Computed values

According to HSE06 hybrid DFT, Cs1 F1 O3 U1 (No. 11) has a calculated band gap of 4.00 eV.

According to HSE06 hybrid DFT, C1 Hf2 N4 (No. 164) has a calculated band gap of 3.54 eV.

According to PBE0, ordered ZrGe<sub>0.125</sub>Si<sub>0.875</sub>O<sub>4</sub> (No. 82) has a calculated band gap of 6.77 eV.

According to HSE06 hybrid DFT, Ho2 Sn1 Te1 (No. 141) (remark: 4f levels left out) has a calculated band gap of 0.00 eV.

According to HSE06 hybrid DFT, O16 Ru1 Zn7 (No. 148) has a calculated band gap of 2.50 eV.

At the HSE06 hybrid DFT level, CaRhAgH6 (F-43m) shows a calculated band gap of 3.35 eV.

At the HSE06 hybrid DFT level, Ba1 Cu2 Ge1 S4 (No. 152) shows a calculated band gap of 2.37 eV. Experiment gives Ba1 Cu2 Ge1 S4 (P3121) a band gap of 2.47 eV (powder).

At the r2SCAN meta-GGA level, PuSn2 (I41/amd) shows a calculated band gap of 0.00 eV.